{"formula": "hexagonal lanthanum rhenium silicide (LaRe3Si2)", "sg": "P6/mmm", "xc": "DFT (PBEsol)", "remark": "doubtful", "density of states within about 0.2 eV of the Fermi level [states/eV per atom]": 0.768}
{"formula": "rhombohedral intermetallic Pt6HgSn", "sg": "R-3m", "xc": "SevenNet-l3i5 (machine-learned potential)", "elastic constant C11 [GPa]": 228.4, "elastic constant C12 [GPa]": 164.3, "elastic constant C13 [GPa]": 125.0, "elastic constant C33 [GPa]": 277.0, "elastic constant C44 [GPa]": 11.18}
{"formula": "rhombohedral ordered Cd0.2Zn0.8S", "sg": "R3m", "xc": "DFT-LDA", "electron effective mass [m_e]": 0.16}
{"formula": "tetragonal barium zirconium lead oxide (Ba2ZrPbO6)", "sg": "I4/m", "case": "+0.8% equibiaxial strain in (001)", "xc": "r2SCAN meta-GGA", "volume [Å³/atom]": 15.5}
{"formula": "B2 AlIr", "xc": "PET-OMAD-S (machine-learned potential)", "volume [Å³/atom]": 13.4}
{"formula": "monoclinic lanthanum lutetium scandium oxide (LaLuSc2O6)", "sg": "Pm", "xc": "DFT (PBEsol)", "electron effective mass [m_e]": 1.33}
{"formula": "tetragonal ordered Ba0.5Sr0.5ZrO3", "sg": "P4/mmm", "xc": "DFT (PBE)", "calculated band gap [eV]": 3.25}
{"formula": "orthorhombic potassium lanthanum hafnium oxide (KLaHf2O6)", "sg": "Amm2", "xc": "MACE-MPA-0+D3(BJ) (machine-learned potential)", "formation energy [eV/atom]": -3.54}
{"formula": "A-type yttrium oxide", "measured": "Y2O3 (Ia-3): band gap = 5.6 eV (approximate value)", "xc": "HSE06@PBE", "calculated smallest direct gap [eV]": 6.368}
{"formula": "trigonal ordered Cs0.5Li1.5O", "sg": "P-3m1", "xc": "GLLB-SC", "electron effective mass [m_e]": 0.58}
{"formula": "trigonal TaSiC2", "sg": "P3m1", "xc": "DFT (PBEsol)", "volume [Å³/atom]": 12.2}
{"formula": "orthorhombic intermetallic TiMoAl4", "sg": "Amm2", "xc": "r2SCAN meta-GGA", "density of states within about 0.2 eV of the Fermi level [states/eV per atom]": 0.405}
{"formula": "hexagonal intermetallic Ti5Sn3", "sg": "P63/mcm", "case": "-1.2% equibiaxial strain in (0001)", "measured": "unstrained Ti5Sn3 (Mn5Si3 type, P63/mcm): a = 8.049 Å", "xc": "DFT (PBE)", "lattice constant a [Å]": 7.981, "lattice constant c [Å]": 5.475, "density [g/cm³]": 6.549, "mean distance to the nearest neighbour [Å]": 2.737, "shortest distance from Sn to its first shell of neighbours [Å]": 2.736, "longest distance from Sn to its first shell of neighbours [Å]": 3.233}
{"formula": "orthorhombic silver gold telluride (AgAuTe)", "sg": "Cmcm", "xc": "DFT (PBEsol)", "formation energy [eV/atom]": 0.07}
{"formula": "Cd2SeTe", "sg": "F-43m", "xc": "r2SCAN meta-GGA", "volume [Å³/atom]": 32.0}
{"formula": "tetragonal ordered Hf0.5Zr0.5O2", "sg": "P-4m2", "xc": "PET-OMAD-S (machine-learned potential)", "lowest optical phonon at the zone centre (negative if imaginary) [cm⁻¹]": 99.49}
{"formula": "trigonal ordered In0.5Al0.5N", "sg": "P3m1", "case": "under 3 GPa", "measured": "In0.5Al0.5N (alloy, wurtzite, P63mc): optical gap = 2.56 eV (film, sputtered on sapphire, degenerate n-type 10^20-10^21 cm-3, Burstein-Moss shifted)", "xc": "B3LYP", "calculated band gap [eV]": 2.49}
{"formula": "monoclinic Al3PAs2", "sg": "Cc", "xc": "DFT (PBEsol)", "remark": "doubtful", "electron effective mass [m_e]": 0.31}
{"formula": "B2 ScAg", "measured": "volume = 19.86 Å³/atom (diffraction)", "xc": "r2SCAN meta-GGA", "volume [Å³/atom]": 19.9}
{"formula": "cubic intermetallic Li3Hg", "sg": "Fm-3m", "case": "+0.8% equibiaxial strain in (110)", "xc": "revPBE+D3(BJ)", "density of states within about 0.2 eV of the Fermi level [states/eV per atom]": 0.413, "mean Fermi velocity [10⁵ m/s]": 7.966}
{"formula": "orthorhombic titanium vanadium oxide (TiV3O8)", "sg": "Imm2", "xc": "DFT (PBE)", "volume [Å³/atom]": 10.2}
{"formula": "tetragonal SnSiTe", "sg": "P4/nmm", "xc": "PBE+D3(BJ)", "density [g/cm³]": 6.344, "mean distance to the nearest neighbour [Å]": 2.886, "lattice constant a [Å]": 3.716, "lattice constant c [Å]": 10.40, "mean distance from the Sn site to its 8 nearest neighbours [Å]": 3.015}
{"formula": "trigonal europium magnesium antimonide (EuMg2Sb2)", "sg": "P-3m1", "case": "lattice fixed to that of CaMg2Sb2", "xc": "r2SCAN meta-GGA", "remark": "doubtful", "density of states within about 0.2 eV of the Fermi level [states/eV per atom]": 0.218, "spin polarisation near the Fermi level [%]": 95.44}
{"formula": "tetragonal silver gallium vanadium oxide (AgGaV2O6)", "sg": "P4/mmm", "xc": "DFT (PBE)", "calculated band gap [eV]": 0.00}
{"formula": "tetragonal ordered Sn0.25Si0.25Ge0.5", "sg": "I-42d", "case": "+1.5% equibiaxial strain in (001)", "xc": "r2SCAN meta-GGA", "electron effective mass [m_e]": 0.26}
{"formula": "α-tungsten trioxide", "sg": "P4/nmm", "case": "under +3% shear between [001] and [110]", "xc": "GLLB-SC", "remark": "doubtful", "hole mass (harmonic mean over directions) [m_e]": 1.723}
{"formula": "rock-salt barium sulfide", "measured": "band gap = 3.81 eV (NaCl type, single crystal, 2 K, indirect, X conduction band to Gamma valence band)", "xc": "DFT-LDA", "calculated band gap [eV]": 1.83}
{"formula": "ordered ZrS1.5Se0.5", "case": "2D sheet, in-plane strain: +0.8%, biaxial", "xc": "HSE06 hybrid DFT", "electron affinity [eV]": 5.51}
{"formula": "A15 vanadium-gallium", "xc": "MS2", "density of states within about 0.2 eV of the Fermi level [states/eV per atom]": 1.693}
{"formula": "rhombohedral cadmium platinum hydride (CdPtH6)", "sg": "R-3", "xc": "DFT (PBEsol)", "remark": "doubtful", "hole mass (harmonic mean over directions) [m_e]": 0.385}
{"formula": "trigonal hafnium zirconium carbide (Hf2ZrC3)", "sg": "P-3m1", "xc": "DFT (PBEsol)", "volume [Å³/atom]": 12.4}
{"formula": "hexagonal MoSSe", "sg": "P-6m2", "measured": "MoSSe (P3m1): optical gap = 1.78 eV (film, 1 layer, 0 K, photoluminescence of the neutral exciton)", "xc": "revPBE", "calculated band gap [eV]": 0.66}